formula, symmetry, system, experimental value, method, result
LaIrZn, P-6m2, [1-100] axis strained uniaxially by +1.6%, -, HSEsol, "density of states within about 0.2 eV of the Fermi level 0.406 states/eV per atom; mean Fermi velocity 4.870 10⁵ m/s; energy relative to the unstrained cell -0.490 meV/atom; uniaxial stress, positive in tension -0.753 GPa"
MnGe, P6/mmm, -, "MnGe (B20 cubic, P213): ordered moment 1.83 μB (for Mn, 10 K, neutron powder diffraction)", r2SCAN, density of states within about 0.2 eV of the Fermi level 0.313 states/eV per atom; spin polarisation near the Fermi level -28.96 %; largest spin moment on one atom 2.475 μB
LaFe2Ge2, I4/mmm, "under uniaxial strain of +1.6% in the [100] direction, other dimensions fixed", -, PBEsol, "density of states within about 0.2 eV of the Fermi level 0.805 states/eV per atom; energy relative to the unstrained cell 2.622 meV/atom; uniaxial stress, positive in tension 3.288 GPa"
rutile NbO2, -, at the lattice parameters of MoO2, -, MS-PBEl, density of states within about 0.2 eV of the Fermi level 0.794 states/eV per atom